Computed values

According to r²SCAN+rVV10, antifluorite lithium telluride (#225) has a cell volume per atom of 22.7 Å3/atom. As measured, Li2Te (Fm-3m) has a volume of 22.93 Å³/atom (diffraction).